Simulation summary

At the HSE06, corrected for spin-orbit coupling level, weissbergite (TlSbS<sub>2</sub>) (P-1, #2) shows a calculated electronic band gap of 2.12 eV. Measurements on TlSbS2 (P-1) find a band gap of 1.54 eV (300 K, indirect, electroabsorption).

At the BEEF-vdW level, half-Heusler ErPdBi shows a unit-cell parameter a of 6.737 Å. In experiments on it, a = 6.595 Å (300 K, powder X-ray diffraction).

According to GGA-PBE, chrysoberyl (BeAl<sub>2</sub>O<sub>4</sub>) has a unit-cell parameter a of 9.502 Å, a unit-cell parameter b of 5.530 Å and a unit-cell parameter c of 4.466 Å. As measured, it has a = 9.402, b = 5.475, c = 4.426 Å (diffraction, on the paper's own axes).

According to r²SCAN, Cd<sub>12</sub>Ge<sub>17</sub>B<sub>8</sub>O<sub>58</sub> (P-4, #81) has a unit-cell parameter a of 14.967 Å and a unit-cell parameter c of 4.707 Å. When it is measured, a = 14.928, c = 4.697 Å (293 K, diffraction).

According to GGA-PBE, Ti2GeC MAX phase (P63/mmc) has a shear modulus (isotropic average) of 107 GPa, a Young's modulus (isotropic average) of 260 GPa, a polycrystalline Poisson's ratio ν of 0.220, an elastic stiffness constant C<sub>11</sub> of 286 GPa, an elastic stiffness constant C<sub>12</sub> of 76.4 GPa and an elastic stiffness constant C<sub>13</sub> of 95.4 GPa.

According to MS2, PtAs2 (Pa-3) has a unit-cell parameter a of 5.957 Å. Experimentally, PtAs2 (Pa-3) has a = 5.968 Å (pyrite, 298 K, X-ray diffraction).

According to LAK, LaTe<sub>3</sub> (Cmcm, #63) has an E<sub>form</sub> of -1.10 eV per atom.

At the RPBE level, Tl<sub>2</sub>SnS<sub>3</sub> (C2/m, #12) shows an E<sub>form</sub> of -0.41 eV per atom.